Formula	Symmetry	Case	Theory	Average volume per atom [Å³/atom]	experiment
NaNiF3	Pnma	-	PBE+U	11.8	volume 11.42 Å³/atom (293 K, diffraction)
C15 TaV2	Fd-3m, #227	+1.2% biaxial strain in the (001) plane	DFT-PBE	15.2	unstrained TaV2 (Fd-3m): volume 15.29 Å³/atom (diffraction)
half-Heusler TiCoSb	-	-2.4% uniaxial strain along [110]	PET-MAD-S 1.6+D3(BJ) (machine-learned potential)	16.2	-
ZnHfF6	Fm-3m, #225	-3.6% biaxial strain in the (110) plane	DFT-PBEsol	15.6	-
ScFeAl	Amm2	-	DFT-PBE	16.0	-
ordered Ge0.5Sn0.5Se0.5Te0.5	P-6m2, #187	-	DFT (LDA)	31.3	-
defect chalcopyrite CdAl2S4	I-4	-	SCAN	22.5	volume 22.82 Å³/atom (diffraction)
SnPbSSe	P3m1, #156	-	revTPSS	27.4	-
Sn3PbTe4	Pm-3m, #221	-	rSCAN	33.0	-
rocksalt GeSe	Fm-3m, #225	at 2 GPa	DFT-PBEsol	20.8	GeSe (Pnma) at ambient pressure: volume 22.57 Å³/atom (diffraction)
antiperovskite Sc3InC	Pm-3m, #221	-	DFT-PBE	18.9	-
cubic perovskite YAlO3	-	at 10 GPa	SevenNet-0+D3(BJ) (machine-learned potential)	9.6	YAlO3 (P63/mmc) at ambient pressure: volume 12.34 Å³/atom (diffraction)
ordered Cd0.75Hg0.25S	P3m1, #156	+2% uniaxial strain along [11-20]	MACE-MPA-0+D3(BJ) (machine-learned potential)	25.6	-
As2O5	Fdd2, #43	-	PBE+D3	15.2	As2O5 (P212121): volume 12.07 Å³/atom (diffraction)
SnBeSe2	R-3m, #166	-	DFT-r2SCAN	20.7	-
frankdicksonite (BaF2)	-	-2% biaxial strain in the (110) plane	DFT-PBE	20.2	unstrained BaF2 (Fm-3m): volume 19.86 Å³/atom (diffraction)
Rb2GeS3	C2/m, #12	+4.5% biaxial strain in the (001) plane	DFT-PBEsol	32.0	unstrained Rb2GeS3 (C2/m): volume 30.40 Å³/atom (296 K, diffraction)
Y5Ni2Sb	I4/mcm, #140	-	DFT-PBE	24.5	-
W2ZrS6	P3m1, #156	-0.5% biaxial strain in the (0001) plane	PBE+D3(BJ)	18.3	-
HfTa2Nb2N5	Amm2, #38	-	PET-OMat-S (machine-learned potential)	11.1	-
anatase-type ZrO2	-	+2% biaxial strain in the (001) plane	SevenNet-0 (machine-learned potential)	15.1	unstrained ZrO2 (P21/c): volume 11.72 Å³/atom (diffraction)
Se	C2/m, #12	at 2 GPa	DFT-r2SCAN	22.2	Se (P21/c) at ambient pressure: volume 29.25 Å³/atom (150 K, diffraction)
AgCu5Sn2	Pm, #6	-	DFT-PBEsol	14.6	-
Ti3Co3GeSi2	P-62m, #189	-	PET-OMat-S (machine-learned potential)	13.3	-
KBe2BO3F2	R-3c, #167	-	PET-OMat-S (machine-learned potential)	12.5	volume 11.75 Å³/atom (291 K, diffraction)
ZnLi	Pm-3m	-	PET-OMat-S (machine-learned potential)	14.7	ZnLi (Fd-3m): volume 15.14 Å³/atom (diffraction)
MgNb2O6	P42/mnm	-	MACE-MPA-0 (machine-learned potential)	11.9	MgNb2O6 (Pbcn): volume 11.31 Å³/atom (diffraction)
wurtzite HgTe	P63mc, #186	-	DFT-PBEsol	34.8	HgTe (F-43m): volume 34.01 Å³/atom (diffraction)
Nb	Im-3m	at 12 GPa	GFN1-xTB (tight binding)	17.5	Nb (Im-3m) at ambient pressure: volume 18.07 Å³/atom (diffraction)
rocksalt YSe	Fm-3m, #225	-	PET-OMAD-S (machine-learned potential)	23.0	volume 23.76 Å³/atom (diffraction)
B6P	R-3m, #166	at 3 GPa	DFT-r2SCAN	8.6	-
PtCuAl	F-43m, #216	-	DFT-PBE	16.0	-